| Compound | Space group | Case | measured | Method | Remark | Result |
|---|---|---|---|---|---|---|
| MoIr | R-3m, rhombohedral | neutral C_i, 32-atom cell, Ir-rich | - | SevenNet-0 (machine-learned potential) | - | formation energy 0.8 eV |
| NaLiAl2O4 | C2/m, monoclinic | - | - | PBEsol | - | volume 9 Å³ per atom |
| AgLiS | F-43m, cubic | - | - | LAK | - | volume 19 Å³ per atom |
| FeAl2O4 | Fd-3m, cubic | - | - | PBEsol | - | largest spin moment on one atom 3.344 μB |
| brucite (MgH2O2) | - | 2D sheet, 2 layers | - | HSE06@PBE | - | computed band gap 5.0 eV |
| InAl3O6 | R3, rhombohedral | neutral V_Al (site 2 of 3), 40-atom cell | - | PBE | - | mean outward shift of the defect site's first shell of neighbours 0.207 Å; largest shift of a host atom 0.295 Å |
| AuFeTe2 | P-3m1 | (10-10) surface, 7.2 Å film | - | PW91 | doubtful: it includes the strain energy of another functional's geometry | surface energy 0.5 J/m² |
| In3Al2PAs4 | Cm | (010) surface, 6.3 Å film | - | PBE | - | ionization energy 5.2 eV |
| WSeTe | P6_3mc, hexagonal | Sb_Se, 1 in 8 | - | r2SCAN+D3(BJ) | - | substitution energy 2.1 eV |
| Sr2HfZrO6 | I4/m | - | - | PBEsol | - | lowest optical phonon at the zone centre (negative if imaginary) -82.99 cm⁻¹ |
| CuAl3 | C2/m, monoclinic | - | - | PBE | - | density of states within about 0.4 eV of the Fermi level 0.343 states/eV per atom |
| KH(001) | Fm-3m, cubic | 11.2 Å film | - | r2SCAN+D3(BJ) | doubtful: it includes the strain energy of another functional's geometry | surface energy 0.2 J/m² |
| Nb3Sb | P4_2/mmc, tetragonal | Ti_Nb (site 2 of 2), under -1.6% of biaxial strain in the (001) plane, 4.17% Ti | - | PBEsol | - | lattice constant a 5.151 Å; lattice constant c 5.287 Å; mean distance from the doped site to its 14 nearest neighbours 3.008 Å; change in volume per atom -0.162 % |
| Cu4TiS4(001) | I-42m, tetragonal | 10.5 Å film | - | PBEsol | - | surface energy 0.3 J/m² |
| CaCo2As2 | I4/mmm, tetragonal | - | ordered moment = 0.37 μB (for Co, 10 K, saturation magnetisation) | PBEsol | - | density of states within about 0.2 eV of the Fermi level 0.571 states/eV per atom; spin polarisation near the Fermi level 23.74 %; largest spin moment on one atom 0.602 μB |
| NbTiO4(100) | I-4m2, tetragonal | 5.9 Å film | - | r²SCAN | - | work function 3.5 eV |